Simulation summary

formula & symmetry & system & measured & method & result \\
\hline
FeO(OH) & Fdd2 & - & FeO(OH) (Pnma): bulk modulus 111 GPa (compression to 24.5 GPa at room temperature) & r²SCAN+U & bulk modulus K 156 GPa \\
ordered Mg$_{0.5}$Cd$_{0.5}$I$_2$ & R$\bar{3}$m & - & - & vdW-DF3-opt2 & volume 35 Å³ per atom \\
Hf5Sn2S12 & C2/m & - & - & r²SCAN+rVV10 & D$_{calc}$ 5.64 g/cc; E$_{hull}$ (compound itself excluded from the hull) 20 meV per atom; cohesive energy 5.59 eV/atom \\
BaNiC2 & Amm2 & - & - & r²SCAN+rVV10 & formation enthalpy -0.1 eV/atom \\
CoNiF$_6$ & P$\bar{3}$1c & - & - & r²SCAN+U & volume 11 Å³ per atom \\
Pt$_3$TeBr$_4$Cl$_2$ & Pm & - & - & rev-vdW-DF2 & formation enthalpy -0.3 eV/atom \\
Rb2CrI4Br & I4mm & - & - & r²SCAN+U & computed band gap 0.8 eV \\
MnBr$_3$ (manganese(III) bromide) & R3 & transition: Curie & - & r²SCAN+rVV10 fit to orders & Curie-Weiss temperature from energy mapping 125 K; spin-wave bandwidth (total-energy mapping method) 33 meV; spin stiffness D (fit to magnetic orderings) 76 meV Å² \\